r2SCAN, from the optical spectrum run on Pr3Pd7As4 [C2/m, #12] finished: free-carrier plasma frequency ωp = 2.60 eV
MPB, on r2SCAN with the gap of HSE06 run on wurtzite GaSb [P6_3mc, #186] (remark: the shortest wavelength that was tried) finished: short-wavelength limit of anomalous group-velocity dispersion in a waveguide = 1939 nm
HSE06+D3 run on Bi3GaTe6 [R3m, #160] finished: calculated E_gap = 0.00 eV
hybrid DFT (HSE06) run on SrCaF4 [Cmc21] (remark: with a line 80% as strong at 296 cm⁻¹) finished: frequency of the most intense IR-active phonon with the HSE06 hybrid functional = 238 cm⁻¹
DFT (r2SCAN) run on ordered HgSe0.25S0.75 [R3m, #160], (10-11) facet finished: surface formation energy = 0.25 J/m2
DFT (r2SCAN) run on MgNbPd6 [Fm-3m, #225] finished: mean atomic volume = 15.1 Å³/atom
DFT (r2SCAN) run on Sr2NiSi [P2_1/m, #11] finished: formation enthalpy = -0.34 eV atom⁻¹
r2SCAN+rVV10 run on AsTeSe3 [P2_1/m, #11] finished: formation enthalpy = 0.01 eV atom⁻¹
hybrid DFT (HSE06) run on ordered Ga0.75Al0.25P [P-43m, #215] finished: calculated E_gap = 2.28 eV
DFT (r2SCAN) run on Bi2Ga4O9 [Pbam, #55] finished: shear modulus μ = 57 GPa, Young's modulus = 145 GPa
DFT (r2SCAN) run on Ca2ScPt7P3 [I-4m2, #119], (001) facet finished: surface formation energy = 1.30 J/m2
DFT (r2SCAN) run on K2VS2F [P-3m1, #164] finished: mean atomic volume = 20.1 Å³/atom
DFT (r2SCAN) run on beta1-Cu3Al [Fm-3m, #225] finished: ρ(300 K) for 8 nm × 8 nm wire (r2SCAN, SOC-corrected where applicable) = 11.8 μΩ-cm, Drude relaxation time at room temperature (r2SCAN, with any spin-orbit correction) = 12.9 fs, Ziman resistivity ρe-ph at T = 77 K (r²SCAN plus SOC correction, if any) = 0.81 μΩ-cm, plasma frequency (r2SCAN, with any SOC correction) = 9.26 eV, phonon-limited TCR at room temperature = 0.357 % per K, maximum-to-minimum directional resistivity ratio from r2SCAN with any spin-orbit coupling correction = 1.00
DFT (r2SCAN) run on Sr2Co(BO3)2 [C2/m, #12] finished: density ρ = 4.67 g/cm³, atomization energy per atom = 6.11 eV atom⁻¹
Boltzmann transport at a constant relaxation time (r2SCAN's bands fitted to HSE06's, with spin-orbit coupling) run on ottemannite Sn2S3 [Pnma], temperature: 600, bands: hse06, doping: 19 finished: CRTA Seebeck coefficient α at nh = 10¹⁹ cm⁻³ and T = 600 K = 409 μV K⁻¹, m*_cond (10¹⁹ holes/cm³, 600 K) = 0.82 m_0, Nv*K* for 10¹⁹ holes/cm³ at T = 600 K = 1.8, p-type PF_max (600 K, τ = 10 fs) = 17.2 μW/(cm K²), doping-optimized p-type power factor along the most favorable axis at 600 K for a 10 fs scattering time = 26.5 μW/(cm K²), p-type power factor anisotropy at 600 K (best-axis peak over worst-axis value at the same doping) = 7.9
DFT (r2SCAN) run on Pb2PtO6 [Pnnm, #58], (101) facet finished: surface formation energy = 0.72 J/m2
hybrid DFT (HSE06) run on HgCdTeSe [R3m, #160], temperature: 300 (remark: k-mesh untested) finished: largest principal value of the lattice thermal conductivity tensor at room temperature (HSE06, phonon BTE) = 2.02 W/m-K, κL,avg (300 K, isotopically pure, BTE, HSE06) = 1.92 W/m-K, a-axis lattice thermal conductivity at room temperature (BTE, HSE06) = 2.02 W/m-K, lattice thermal conductivity κb at room temperature from HSE06 BTE calculations = 2.02 W/m-K, κL along c at room temperature (HSE06, phonon BTE) = 1.70 W/m-K
phonons alone in r2SCAN, at 300 K run on Ba5Ag6 [Cmmm, #65] finished: electron mean free path λ at room temperature (r2SCAN, with any SOC correction) = 7.3 nm, resistivity due to phonon scattering at room temperature, calculated with the r2SCAN functional and any correction for spin-orbit interaction = 42.84 μΩ-cm
derived from displacements and Berry phases for the dielectric response (r2SCAN+U) run on Ca2CuO3 [Immm, #71] finished: frequency of the softest polar mode = 169 cm⁻¹
DFT (r2SCAN) run on Co2ZnSi [Fm-3m, #225] finished: density ρ = 8.11 g/cm³, energy relative to competing phases = 31 meV/atom, atomization energy per atom = 4.14 eV atom⁻¹, Fermi-level density of states = 0.30 per eV per atom
r2SCAN+rVV10 with the gap of HSE06, with independent particles run on Ag2HgCl5 [C2/c, #15] finished: k_film(248 nm) = 0.26, index of refraction of the film at 248 nm = 2.13
derived from AMSET without the carriers' screening of phonons (r2SCAN's bands fitted to HSE06's, with spin-orbit coupling), and from the phonons' Boltzmann equation (r2SCAN) run on stannite Ag2ZnSnS4 finished: peak n-type ZT at 600 K with the lattice thermal conductivity scaled from 300 K = 0.371
DFT (r2SCAN) run on DyBi [Fm-3m] finished: second-highest principal plasma energy divided by the highest = 1, flat-surface solar absorptance = 58 %, visible light transmission (VLT) at 10 nm film thickness = 32 %, quasi-static Q_LSPR (−ε1/ε2) at 532 nm = 0.00, spectral reflectance at 532 nm = 41 %, reflectance difference between polarizations at 532 nm = 0 points
r2SCAN+U run on CaNiP2O7 [P-1] finished: mean atomic volume = 11.3 Å³/atom; vs measured: volume 11.32 Å³/atom (diffraction)